AgAsHgS$_3$ (No. 9) by PBE => lattice constant a 6.794 Å, lattice constant b 11.49 Å, lattice constant c 7.908 Å, density 5.627 g/cm³, mean distance to the nearest neighbour 2.372 Å, β of the conventional cell 113.6 ° [experimental value: a = 6.643, c = 7.732 Å (X-ray diffraction, on the paper's own axes), density 6.11 g/cm³ (laffittite)]
HfS$_4$Sn (No. 156) by GLLB-SC (remark: doubtful) => hole mass (harmonic mean over directions) 1.040 m_e
BiSbSeTe$_2$ (No. 160), at 3 GPa by PBE+D3 => lowest optical phonon at the zone centre (negative if imaginary) 51.64 cm⁻¹
rock salt magnesium selenide by PBE => static dielectric constant 19.7
Sn5Ge (F222), -3% biaxial strain in the (001) plane by PBE => density of states within about 0.2 eV of the Fermi level 0.438 states/eV per atom
rhombohedral AlBiFe2O6 (R3, no. 146), uniaxial strain ε = -3% along [0001] by PBEsol => computed band gap 0.38 eV
CNTi$_2$ (No. 166) by PBEsol => volume 9.6 Å³/atom
CaCu5-type Cu$_5$La by PBE (remark: doubtful) => density of states within about 0.2 eV of the Fermi level 0.665 states/eV per atom